Computed values

Task: estimate the r2SCAN meta-GGA result for Sc4AsSe4 (I4/m).
Answer: mass per unit volume 4.69 g/cm³, formation energy with respect to competing phases 78 meV/atom, E_coh 5.04 eV atom⁻¹ and density of states at the Fermi level 0.30 per eV per atom

Q: What does r2SCAN+rVV10 give for the (001) facet of orthorhombic potassium cadmium gallium arsenide (KCdGaAs2) (Pnma)?
A: The surface energy σ is 0.56 J/m2.

Task: estimate the HSE06 hybrid DFT result for orthorhombic MgSnN2 (magnesium tin nitride) (Pbam).
Answer: calculated smallest valence-to-conduction band separation at the same k-point 2.03 eV, mass per unit volume 5.03 g/cm³ and formation energy with respect to competing phases 57 meV/atom
When MgSnN2 (alloy, Fm-3m) is measured, the band gap is 2.3 eV.

Q: What does r2SCAN meta-GGA give for SnGeTe2 (R3m)?
A: The cell volume per atom is 32.8 Å^3/atom.

Task: estimate the r2SCANh result for monoclinic ZnWO4 (zinc tungsten oxide) (C2/m).
Answer: cell volume per atom 12.7 Å^3/atom
When ZnWO4 (P2/c) is measured, the volume is 11.07 Å³/atom (293 K, diffraction).

Task: estimate the r2SCAN meta-GGA result for tetragonal Cu-Ag-Au compound Cu6AgAu6 (I4/mmm).
Answer: net magnetization 0.00 μB/atom

Q: What does r2SCAN+rVV10 give for the (010) facet of orthorhombic TiOBr2 (titanium(IV) oxybromide) (Imm2)?
A: The IP is 7.08 eV.

Task: estimate the r2SCAN meta-GGA result for V7S13 (R3) (remark: the magnetic order is undecided).
Answer: largest atomic magnetic moment 1.91 μ_B, μ_0M_s 0.00 T and min(E_non-FM) − E_FM -1 meV per magnetic atom

Q: What does r2SCAN+U give for La2CuScO6 (P21/c)?
A: The calculated smallest valence-to-conduction band separation at the same k-point is 1.54 eV and the calculated band gap with SOC is 1.51 eV.

Q: What does GGA-PBEsol give for the (111) facet of tetragonal molybdenum technetium silicide (MoTc2Si) (P4/mmm)?
A: The E_vac − E_F is 4.75 eV.

Task: estimate the r2SCAN+rVV10 result for orthorhombic Zn2NI (Pbca).
Answer: ΔE_f -0.34 eV atom⁻¹

Q: What does r2SCAN meta-GGA give for the (11-20) facet of rhombohedral iron aluminum silicide (Fe8Al18Si5) (R-3) (NM calculation) (remark: may be polar)?
A: The surface energy σ is 1.73 J/m2.

Q: What does r2SCAN+D4 give for Hf4N3F2 (P-3m1)?
A: The shear modulus G is 45 GPa and the Young's modulus E is 117 GPa.

Q: What does r2SCAN meta-GGA give for tetragonal Fe-Rh-Ir compound Fe3Rh2Ir3 (P4/mmm)?
A: The ΔE_f is -0.11 eV atom⁻¹.

Task: estimate the HSE06 hybrid DFT result for pyrite-type manganese diselenide.
Answer: calculated smallest valence-to-conduction band separation at the same k-point 1.87 eV

Task: estimate the r2SCAN meta-GGA result for monoclinic iridium platinum phosphide (Ir2Pt3P10) (P21/c).
Answer: cell volume per atom 15.6 Å^3/atom

Q: What does GGA-PBEsol give for rhombohedral Cu-Be compound CuBe (R-3m)?
A: The incompressibility is 151 GPa.

Q: What does r2SCAN+rVV10 give for monoclinic Li2Ca(O2)2 (C2/m)?
A: The cell volume per atom is 10.2 Å^3/atom.

Task: estimate the r2SCAN meta-GGA result for orthorhombic platinum tin oxide (PtSnO4) (Cmmm).
Answer: incompressibility 227 GPa

Task: estimate the r2SCAN meta-GGA result for cubic BeAl2O4 (beryllium aluminium oxide) (Fd-3m) (temperature: 300, grain: 20).
Answer: c-axis κ_lat at 300 K from first-principles Boltzmann transport (r²SCAN) 34.96 W m⁻¹ K⁻¹
In the lab, BeAl2O4 (alexandrite, Pnma) shows a thermal conductivity of 0.23 W/(cm K) (300 K).

Q: What does r2SCAN meta-GGA give for the (112) surface of TaMo2Si6 (I4/mmm)?
A: The E_vac − E_F is 4.10 eV.

Task: estimate the the bands' velocities (r2SCAN, with PBEsol's spin-orbit correction) result for tetragonal cesium zinc antimonide (CsZn2Sb2) (I4/mmm) (spin-orbit: if heavy).
Answer: r²SCAN intraband plasma frequency with spin-orbit coupling correction, if any 3.69 eV

Q: What does r2SCAN meta-GGA give for tetragonal PtGeO4 (I41md)?
A: The net magnetization is 0.00 μB/atom.

Task: estimate the r2SCAN+rVV10 result for the (10-11) facet of hexagonal lithium strontium phosphide (LiSrP) (P63/mmc).
Answer: surface energy σ 0.86 J/m2